Calculated properties

Crystal; Symmetry; System; Method; Remark; Highest-frequency Γ mode without LO–TO splitting [cm-1]; experiment
Li2FeO2; P-3m1; -; MACE-MPA-0 (machine-learned potential); without LO-TO splitting; 545; -
Nb3N2O3; Cmc21; -; MACE-MPA-0 (machine-learned potential); "doubtful: it relaxed to a cell whose proportions differ from the given one's by over 8%; without LO-TO splitting"; 615; -
Y2ScInN4; R3m; -; MACE-MPA-0+D3(BJ) (machine-learned potential); without LO-TO splitting; 559; -
AlGa; P4/mmm; at 2 GPa; PBE; without LO-TO splitting; 249; -
cubic Na3PSe4; I-43m; -; PBEsol; without LO-TO splitting; 402; -
fluorite-type Al2Cu; -; -; BLYP; without LO-TO splitting; 251; -
2H-SiC; P63mc; at 5 GPa; PBEsol; without LO-TO splitting; 849; SiC (3C (zinc blende), F-43m) at ambient pressure: highest zone-centre phonon 797.5 cm⁻¹ (292 K, FTIR reflectance)
cubic diamond (carbon); -; uniaxially strained by -1% along [001]; LDA; without LO-TO splitting; 1340; unstrained C (diamond, Fd-3m): highest zone-centre phonon 1332 cm⁻¹ (single crystal, T2g, Raman)
GeZrO3; Amm2; -; LDA; without LO-TO splitting; 649; -
PbSnSeTe; R3m; -3.6% biaxial strain in (0001), no Poisson relaxation; PET-OMat-S (machine-learned potential); without LO-TO splitting; 133; -
Si3Ge5; P-43m; -; PBEsol; without LO-TO splitting; 402; -
Au2AgGa; P-6m2; -; SevenNet-l3i5 (machine-learned potential); "doubtful: it relaxed to a cell whose proportions differ from the given one's by over 8%; without LO-TO splitting"; 176; -
rock-salt ScSe; Fm-3m; -; PET-MAD-S 1.6 (machine-learned potential); without LO-TO splitting; 249; -
Sb2STe2; R3m; -; PET-OMat-S+D3(BJ) (machine-learned potential); without LO-TO splitting; 204; -
Zr2NbCN2; Pm; -; MACE-MPA-0 (machine-learned potential); without LO-TO splitting; 589; -
CdSnS2; P4mm; -; rev-vdW-DF2; without LO-TO splitting; 283; -
InGa3TeSe3; P3m1; under 3 GPa; PBE+D3(BJ); without LO-TO splitting; 305; -
AuInSe2; P3m1; -; SevenNet-l3i5 (machine-learned potential); without LO-TO splitting; 177; -
Pb3HfSn2O9; Cmmm; -; SevenNet-0 (machine-learned potential); without LO-TO splitting; 770; -
LaPtAl3; I4mm; -; PBE; without LO-TO splitting; 327; -
WSe2; -; sheet; revPBE; without LO-TO splitting; 297; -
h-magnesium monoxide; -; -; r2SCAN; without LO-TO splitting; 550; MgO (rocksalt, Fm-3m): highest zone-centre phonon 401 cm⁻¹ (powder, IR absorption)
HfZrGe2O8; I-4m2; -; SevenNet-l3i5 (machine-learned potential); without LO-TO splitting; 856; -
In4NPAs2; I-4; -; MACE-MPA-0+D3(BJ) (machine-learned potential); without LO-TO splitting; 446; -